Task: estimate the r²SCAN result for Au$_{12}$Zn$_{3}$Cu (Im-3m) (-1.2% biaxial strain in the (001) plane).
Answer: mean atomic volume 16.5 Å³ per atom

In experiments on BaAg2GeSe4 (I222), the volume is 26.44 Å³/atom (diffraction).
Q: What does r²SCAN give for BaAg$_{2}$GeSe$_{4}$ (I-42m)?
A: The mean atomic volume is 26.9 Å³ per atom.

Q: What does GGA-PBEsol give for Zr$_{3}$TaC$_{2}$ (Pm)?
A: The mean atomic volume is 15.8 Å³ per atom.

Task: estimate the MACE-MPA-0 (machine-learned potential) result for Ba2PtCoSb2 (P-6m2).
Answer: mean atomic volume 29.8 Å³ per atom

Q: What does r²SCAN give for TaTi$_{7}$N$_{4}$ (P3m1)?
A: The mean atomic volume is 12.5 Å³ per atom.

Q: What does GGA-PBEsol give for MnMoAs$_{2}$ (Pmn2$_{1}$) (spins parallel)?
A: The mean atomic volume is 15.2 Å³ per atom.

Q: What does WC give for CrGaB$_{2}$O$_{6}$ (R-3)?
A: The mean atomic volume is 8.7 Å³ per atom.

Q: What does r²SCAN give for Pd$_{5}$Au$_{2}$Cu (I4/mmm) (+2.25% uniaxial strain along [100])?
A: The mean atomic volume is 15.3 Å³ per atom.

Q: What does PET-OMAD-S (machine-learned potential) give for Zn4C (Pm-3m)?
A: The mean atomic volume is 13.7 Å³ per atom.

Experimentally, CrB2 (P6/mmm) has a volume of 7.82 Å³/atom (diffraction).
Q: What does TPSS give for AlB2-type CrB2 (P6/mmm) (remark: doubtful)?
A: The mean atomic volume is 7.6 Å³ per atom.

Q: What does MS2 give for TiTcPdAl (F-43m)?
A: The mean atomic volume is 14.3 Å³ per atom.

Task: estimate the CHGNet 0.3.0 (machine-learned potential) result for Ag$_{2}$SiS$_{3}$ (P2$_{1}$/c) (+2% uniaxial strain along [010]).
Answer: mean atomic volume 22.4 Å³ per atom

Task: estimate the MACE-MPA-0 (machine-learned potential) result for HfMnSb (P4/nmm).
Answer: mean atomic volume 19.0 Å³ per atom

Q: What does r²SCAN give for La$_{6}$Al$_{2}$NO (Fm-3m) (-2% biaxial strain in the (110) plane)?
A: The mean atomic volume is 25.3 Å³ per atom.

Experiment gives unstrained BaIrF6 (R-3) a volume of 14.38 Å³/atom (293 K, diffraction).
Task: estimate the r²SCAN result for BaIrF$_{6}$ (R-3m) (+1.5% uniaxial strain along [11-20]).
Answer: mean atomic volume 14.8 Å³ per atom

Q: What does r²SCAN+D3(BJ) give for C$_{10}$H$_{9}$BrN$_{2}$O (P-1)?
A: The mean atomic volume is 10.1 Å³ per atom.